DFT results

Crystal & Space group & System & Method & Remark & Result & experiment \\
\hline
CrMnB8 & C2/m, No. 12 & -1.2% uniaxial strain along [100] & MACE-MPA-0 (machine-learned potential) & - & strain-induced change in total energy 1.713 meV atom⁻¹; axial stress under uniaxial loading (tensile positive) -6.093 GPa & - \\
Pb2BiTaO6 & Pmm2 & - & rev-vdW-DF2 & - & maximum distance from Bi to its first-shell neighbors 2.361 Å & - \\
platinum digermanide & Cmce, No. 64 & - & PBEsol & - & mean atomic volume 17.3 Å³/atom & PtGe2 (Pnnm): volume 17.39 Å³/atom (diffraction) \\
TaVCo4 & F-43m, No. 216 & -2.4% uniaxial strain along [001] & CHGNet 0.3.0 (machine-learned potential) & - & strain-induced change in total energy 2.151 meV atom⁻¹; axial stress under uniaxial loading (tensile positive) -2.348 GPa & - \\
cubic BaMoO3 & - & -1% biaxial strain in the (110) plane & rev-vdW-DF2 & doubtful: the k-mesh, or the interpolation on it, may be too coarse & density of states N(E) averaged over approximately EF ± 0.2 eV 0.387 states/eV per atom & - \\
CdI2-type hafnium diselenide & - & -1.5% uniaxial strain along [11-20] & r2SCAN+rVV10 & - & mean atomic volume 25.0 Å³/atom & - \\
Pb2RuSnO6 & P4/mmm, No. 123 & - & PBE & - & net magnetic moment μ 0.13 μB per atom & - \\
RbCd4As3 & R-3m, No. 166 & - & LDA & - & mean atomic volume 25.3 Å³/atom & volume 26.70 Å³/atom (200 K, diffraction) \\
Cu2InGaO4 & P-3m1 & -1.2% biaxial strain in the (0001) plane & PBE0 & - & calculated E_gap 2.47 eV & - \\
La2LuAlO6 & P-6m2, No. 187 & - & MACE-MPA-0 (machine-learned potential) & - & lowest zone-center optical phonon frequency (negative if imaginary) -173.3 cm^-1 & - \\
hafnia & P42/nmc, No. 137 & +1% uniaxial strain along [001] & PBEsol & - & mean atomic volume 11.0 Å³/atom & unstrained HfO2 (P21/c): volume 11.53 Å³/atom (diffraction) \\
ordered Cd0.5Zn0.5Se0.5Te0.5 & Pmm2, No. 25 & -2.4% biaxial strain in the (100) plane & PBEsol & - & mean atomic volume 27.1 Å³/atom & - \\
LiOH & P4/nmm & - & GW (G0W0@PBE) & - & calculated minimum direct energy gap 7.548 eV & - \\
ordered MgTe0.25Se0.25S0.5 & Cm, No. 8 & - & SevenNet-l3i5 (machine-learned potential) & - & formation energy per atom -1.21 eV per atom & - \\
Ba2SbI & P4/mmm, No. 123 & - & PBE & - & density of states N(E) averaged over approximately EF ± 0.2 eV 0.168 states/eV per atom; mean Fermi velocity ⟨vF⟩ 3.066 10⁵ m/s & - \\
copper gallium oxide & R3m, No. 160 & - & PBE & - & density of states N(E) averaged over approximately EF ± 0.2 eV 0.383 states/eV per atom; mean Fermi velocity ⟨vF⟩ 1.697 10⁵ m/s & - \\